Task: estimate the r2SCAN meta-GGA result for D03 triiron silicide.
Answer: μ0M 1.72 T and Fermi-level spin polarization -40 %
Experiment gives it a saturation magnetisation of 1.24 T.

Task: estimate the r2SCAN meta-GGA result for La4IrCu3 (space group Pmm2, #25).
Answer: μ0M 0.023 T and Fermi-level spin polarization -6 %

Task: estimate the r2SCAN meta-GGA result for V12Co (space group R-3m).
Answer: μ0M 0.032 T and Fermi-level spin polarization 35 %

Task: estimate the r2SCAN meta-GGA result for SrU2S5 (space group P2_1/c, #14).
Answer: μ0M 0.25 T

Task: estimate the r2SCAN+rVV10 result for La2YSb2 (space group P4/mbm).
Answer: μ0M 0.058 T and Fermi-level spin polarization 58 %

Task: estimate the r2SCAN meta-GGA result for Fe14GaGe (space group Cmmm).
Answer: μ0M 2.21 T and Fermi-level spin polarization -32 %

Q: What does r2SCAN+rVV10 give for chromium sulfide bromide (space group Pmmn, #59)?
A: The μ0M is 0.52 T.
In the lab, it shows a saturation moment per atom of 0.9167 μB (orthorhombic layered van der Waals, single crystal, in a saturating field, magnetization).

Q: What does r2SCAN meta-GGA give for Ag3SiF8 (space group C222)?
A: The μ0M is 0.059 T and the Fermi-level spin polarization is -98 %.

Task: estimate the r2SCAN+U result for Ca2YMn3O9 (space group Pnma, #62).
Answer: μ0M 0.73 T and Fermi-level spin polarization 100 %

Task: estimate the r2SCAN meta-GGA result for Sr2RhZrO6 (space group Fm-3m, #225).
Answer: μ0M 0.090 T and Fermi-level spin polarization -100 %

Q: What does r2SCAN meta-GGA give for NaAg2ZnF6 (space group P21/c)?
A: The μ0M is 0.090 T and the Fermi-level spin polarization is -100 %.

Q: What does r2SCAN+rVV10 give for MgTi3S6 (space group P-3m1)?
A: The μ0M is 0.12 T and the Fermi-level spin polarization is 62 %.

Task: estimate the r2SCAN meta-GGA result for K2NaMgF6 (space group Fm-3m, #225).
Answer: μ0M 0.082 T and Fermi-level spin polarization -100 %

Q: What does r2SCAN+rVV10 give for Cs3CeY2Te6 (space group C2/m, #12)?
A: The μ0M is 0.024 T.

Q: What does r2SCAN+rVV10 give for Rb3PaU3Se8 (space group R-3m, #166)?
A: The μ0M is 0.23 T.

Task: estimate the r2SCAN meta-GGA result for SrCoNiAs2 (space group I-4m2, #119).
Answer: μ0M 0.23 T and Fermi-level spin polarization 12 %